Simulation summary

With hybrid DFT (HSE06), we obtain for tetragonal LuTiGe in P4/nmm a mean atomic volume of 20 Å³ per atom.

Calculations on Li2AuAs in Cmcm with DFT (r2SCAN) yield a mean atomic volume of 18 Å³ per atom.

With DFT (PBEsol), we obtain for wurtz-stannite AgCd₂GaSe₄ in Pmn2₁ a mean atomic volume of 26 Å³ per atom.

Calculations on monoclinic SiAs (at 3 GPa) with PET-OMat-S+D3(BJ) (machine-learned potential) yield a mean atomic volume of 20 Å³ per atom.

Calculations on stannite Cu2HgGeTe4 in I-42m with hybrid DFT (HSE06) yield a mean atomic volume of 29 Å³ per atom.

With Stillinger-Weber (force field), we obtain for orthorhombic ZnSe in Cmc2₁ a mean atomic volume of 23 Å³ per atom. In experiments on ZnSe (F-43m), the volume is 22.76 Å³/atom (diffraction).

Calculations on rhombohedral Gd₆TeO₁₂ in R3̄ with DFT (PBEsol) yield a mean atomic volume of 14 Å³ per atom.

Calculations on monoclinic ordered Cd₀.₇₅Mg₀.₂₅S₀.₂₅Se₀.₇₅ in Pm with DFT (r2SCAN) yield a mean atomic volume of 27 Å³ per atom.

With HSEsol, we obtain for tetragonal NaLiCuPS₄ in I4̄ a mean atomic volume of 19 Å³ per atom.

With DFT (PBEsol), we obtain for ScHfMo4 in F-43m a mean atomic volume of 18 Å³ per atom.

With DFT (PBEsol), we obtain for NaTaF6 in Fm-3m a mean atomic volume of 19 Å³ per atom.

With HSE12, we obtain for WNb2C3 in Cm a mean atomic volume of 11 Å³ per atom.